Computed values

| compound | space group | system | theory | remark | result | lab value |
|---|---|---|---|---|---|---|
| CaCd2P2 | P-3m1 | As substituting for P, 1 in 12 | MACE-MPA-0 (machine-learned potential) | - | substitution energy E_sub 0.00 eV | - |
| ordered Ge0.75Si0.25O2 | #12 | neutral Ge monovacancy (site 1 of 2), 48-atom simulation cell | PBEsol | doubtful: the moment doesn't fit the electron count, so bands are partly filled on this k-mesh | calculated widest band gap in the vicinity of the Fermi level 2.225 eV; calculated HOMO-LUMO gap 0.000 eV | - |
| CHf2N2Ti | #156 | B dopant on a C site, sublattice concentration 1/4 | PBEsol | - | substitution energy E_sub 0.90 eV | - |
| rhombohedral LaAlO3 | R-3c | - | PBE | - | orientationally averaged electronic relative permittivity ε_r,∞ 4.703; direction-averaged n(0) 2.169; double refraction (n_e − n_o) -0.021 | electronic permittivity 4.51 (perovskite, single crystal, FTIR reflectivity with factorized TO-LO fit), refractive index 2 (at 1240 nm, spectroscopic ellipsometry) |
| CdHgIr2O6 | #38 | - | r2SCAN | doubtful: it includes the strain energy of another functional's geometry | E_f -0.75 eV per atom | - |
| ordered Hf0.25Zr0.75N(1 0 0) surface | #44 | slab thickness = 7.9 Å | PBEsol | - | DOS within ~0.2 eV of E_F 0.584 states/eV per atom | - |
| CaSiSr(0 0 1) surface | #62 | slab thickness = 18.0 Å | PBEsol | - | avg. NN distance r_NN 3.044 Å; vertical distance between the film's topmost and bottommost nuclei 16.60 Å; shortest nearest-neighbor distance 2.952 Å | - |
| ScGa | Pm-3m | - | PBE | - | DOS within ~0.2 eV of E_F 0.464 states/eV per atom; average Fermi velocity 4.064 10⁵ m/s | - |
| AuCuF6Mg2 | #225 | - | PBEsol | - | cell volume per atom 11.8 Å³/atom | - |
| half-Heusler YPdSb | F-43m | neutral Y vacancy, 24-atom cell | PBE | - | average outward breathing displacement of the defect's nearest neighbours -0.006 Å; maximum atomic displacement in the host lattice 0.045 Å | - |
| In6As5Sb | Pm | Si substituting for As (site 4 of 5), 1 in 10 | r2SCAN | - | unit cell dimension a 7.556 Å; unit-cell parameter b 4.355 Å; unit-cell parameter c 10.74 Å; mean distance between the dopant and its 4 nearest neighbours 2.577 Å; lattice volume change on a per-atom basis -0.508 % | - |
| ZnMn2S4 | I41/amd | Ga substituting for Zn, 1 in 4 | PBEsol | - | unit cell dimension a 6.810 Å; unit-cell parameter c 9.635 Å; mean distance between the dopant and its 4 nearest neighbours 2.294 Å; lattice volume change on a per-atom basis -0.030 % | - |
| zincblende Si0.5Ge0.5(1 1 0) surface | #216 | 7.8 Å thick hydrogen-passivated film | r2SCAN | - | electron affinity (EA) 3.22 eV | - |
| Cd5S3Se2 | Cm | - | revPBE+D3(BJ) | - | calculated electronic band gap 0.84 eV | - |
| CsLaNF | R3m | - | PBE | - | unit cell dimension a 3.856 Å; unit-cell parameter c 21.50 Å | - |
| A15 SnZr3 | - | Y dopant on a Zr site, sublattice concentration 1/24 | WC | doubtful: it includes the strain energy of another functional's geometry | substitution energy E_sub 0.23 eV | - |